Calculated properties

formula  space group  experiment  method  result
Na2LiNpBr6  R3  -  r²SCAN+rVV10  magnetic polarization J 0.16 T
BaV3(BO3)4  No. 1  -  r²SCAN+U  magnetic polarization J 0.28 T
Zr2Co12As7  No. 174  -  DFT (r2SCAN)  magnetic polarization J 0.48 T; spin polarization at the Fermi level 71 %
Mn2CrTi3(PO4)6  No. 146  -  r²SCAN+U  magnetic polarization J 0.16 T
SrNiNpS3  No. 63  -  DFT (r2SCAN)  magnetic polarization J 0.27 T
Np(SeO3)2  No. 14  -  DFT (r2SCAN)  magnetic polarization J 0.26 T
LuNiO3  P21/c  -  r²SCAN+U  magnetic polarization J 0.23 T
Ba5Co4MnO14  No. 4  -  r²SCAN+U  magnetic polarization J 0.25 T
Zr3Fe2Rh  No. 123  -  DFT (r2SCAN)  magnetic polarization J 0.14 T; spin polarization at the Fermi level 15 %
Ni5Ti(PO4)6  No. 146  -  r²SCAN+U  magnetic polarization J 0.055 T; spin polarization at the Fermi level -100 %
CeMn4S8  No. 166  -  DFT (r2SCAN)  magnetic polarization J 0.079 T; spin polarization at the Fermi level -43 %
Rb4KU3O12  Im-3m  -  DFT (r2SCAN)  magnetic polarization J 0.034 T; spin polarization at the Fermi level -95 %
FeCoZn  I4mm  -  DFT (r2SCAN)  magnetic polarization J 1.48 T; spin polarization at the Fermi level -62 %
La5Si2Bi2  No. 64  -  r²SCAN+rVV10  magnetic polarization J 0.094 T; spin polarization at the Fermi level 8 %
CsMgVI6  No. 5  -  r²SCAN+U+rVV10  magnetic polarization J 0.059 T
CoNi3Rh2  No. 12  -  DFT (r2SCAN)  magnetic polarization J 1.00 T; spin polarization at the Fermi level -61 %
Sr3AcMn2O8  No. 38  -  r²SCAN+U  magnetic polarization J 0.43 T; spin polarization at the Fermi level 100 %
RuVCl6  No. 157  -  r²SCAN+U+rVV10  magnetic polarization J 0.063 T
Na4PdTi3S8  No. 6  -  DFT (r2SCAN)  magnetic polarization J 0.048 T; spin polarization at the Fermi level -10 %
Co2PdPt3  P4/mmm  -  DFT (r2SCAN)  magnetic polarization J 0.79 T; spin polarization at the Fermi level -54 %
K2MnCl5  No. 107  -  r²SCAN+U+rVV10  magnetic polarization J 0.21 T
FeIr3Ga2  P4/mmm  -  DFT (r2SCAN)  magnetic polarization J 0.62 T; spin polarization at the Fermi level -32 %
Tl4CoBr6  No. 9  -  r²SCAN+U+rVV10  magnetic polarization J 0.094 T
MnCo3  No. 187  Co0.75Mn0.25 (alloy, Fm-3m): saturation moment per atom 0.5 μB (magnetisation)  DFT (r2SCAN)  magnetic polarization J 2.23 T; spin polarization at the Fermi level -64 %